Calculated properties

At the PBEsol level, InBAs2 (R3m) shows a volume of 20 Å^3/atom.
At the PBEsol level, orthorhombic CrTi2Si6 (C222, #21) shows a mass density of 4.467 g/cm³, a ⟨d_NN⟩ of 2.486 Å, a lattice parameter a of 4.588 Å, a b of 8.010 Å, a unit cell dimension c of 6.397 Å and a mean distance d_avg of the 10 nearest atoms from the Ti site of 2.612 Å.
At the PBEsol level, a free-standing 2D crystal of ordered PbS0.5Se0.5 (+0.5% equibiaxial in-plane strain) (remark: doubtful) shows an electron effective mass of 0.14 mₑ.
According to PW91, trigonal InSc2N3 (P-3m1, #164) has a modulus of rigidity (Hill average) of 113.4 GPa, a polycrystalline Young's modulus (Hill) of 282.0 GPa, an elastic constant C11 of 370.6 GPa, an elastic constant C12 of 100.9 GPa and an elastic constant C13 of 87.15 GPa.
At the PBE level, a free-standing 2D crystal of TaBiSe4 (uniaxially strained in-plane by +0.5%, normal to a shortest lattice vector) shows a transverse in-plane strain ε_trans of -0.167 %.
According to AM05, rhombohedral AlGa6P3As4 (R3m, #160) (uniaxial strain ε = +3% along [11-20]) has an electron effective mass of 0.18 mₑ.
According to PBEsol, trigonal ordered Ge0.25Si0.75O2 (P312, #149) (P312 site ordering, fraction of unlike pairs = 50%) has a calculated VBM–CBM gap of 4.6 eV.
At the PBE level, cubic Ir4InCuO8 (F-43m, #216) shows a volume of 12 Å^3/atom.
According to r2SCAN, monoclinic ordered W0.125Mo0.875N (P2/m, #10) (+3% strain along the [100] axis, no transverse cell relaxation) has a density of states within about 0.4 eV of the Fermi energy of 0.403 states/eV per atom.
According to PBEsol, monoclinic ordered Ga2Sb0.5P1.5As (Cm, #8) (lattice fixed to that of Ga4AlP3As2) has a density of states within about 0.2 eV of the Fermi energy of 0.227 states/eV per atom.
According to PBEsol, monoclinic Sc2Si2O7 (P21/m, #11) (remark: without LO-TO splitting) has an ω_max(Γ) of 1035 cm-1.
According to PET-MAD-S 1.6 (machine-learned potential), rhombohedral ordered Mg0.2Zn0.8S0.8Se0.2 (R3m, #160) has an enthalpy of formation of -1.1 eV/atom.
According to MACE-MPA-0 (machine-learned potential), cubic InCu2Ag (F-43m, #216) has an elastic constant C11 of 96.45 GPa, an elastic constant C12 of 104.2 GPa and an elastic constant C44 of 35.78 GPa.
At the PBE+D3(BJ) level, trigonal BaGeCO (P3m1, #156) shows a volume of 18 Å^3/atom.
At the PBEsol level, trigonal Ca2GeO4 (P-3m1, #164) shows an enthalpy of formation of -2.5 eV/atom.
According to PBEsol, rhombohedral Co3MnLi2O8 (R3m, #160) has a density of states within about 0.4 eV of the Fermi energy of 0.424 states/eV per atom, a spin polarization near the Fermi level of 73.17 % and a largest on-site spin moment of 3.000 Bohr magnetons.
At the PBE level, CrSO6 (I4/mmm) (at 7.5 GPa) shows a volume of 10 Å^3/atom.
According to CHGNet 0.3.0 (machine-learned potential), wolframite TaInO4 (P2/c, #13) (remark: without LO-TO splitting) has an ω_max(Γ) of 742 cm-1. In experiments on TaInO4 (P2/c), the highest zone-centre phonon is 829 cm⁻¹ (powder, Raman scattering).
According to LDA, orthorhombic YB3O6 (Ibam, #72) ((100)-plane biaxial strain: +2.4%) has a calculated VBM–CBM gap of 4.7 eV.
According to AM05, orthorhombic SnCdCu2Te2S2 (Fmm2, #42) ((001)-plane biaxial strain: +1%) has a volume of 25 Å^3/atom.
According to PBE, orthorhombic ordered Ge0.375Si0.625 (Amm2, #38) ((100)-plane biaxial strain: -2%) (remark: doubtful: the gap is so narrow that the bands may be inverted) has an electron effective mass of 0.25 mₑ.
According to PBEsol, InScO3 (R3m) has a frequency of the lowest Γ-point optical mode (negative values denote imaginary frequencies) of 108.9 cm-1, a relative permittivity ε_r (electronic contribution, averaged over directions) of 4.705, a polarization-averaged long-wavelength refractive index of 2.169 and a birefringence Δn (n_e − n_o) of -0.039.
According to HSE06@PBE, alpha-PbCsBr3 (under biaxial strain of +3% in the (111) plane, other dimensions fixed) has a calculated VBM–CBM gap of 2.2 eV.
At the PET-OMAD-S (machine-learned potential) level, trigonal MoTiN2 (P-3m1, #164) (remark: without LO-TO splitting) shows an ω_max(Γ) of 587 cm-1.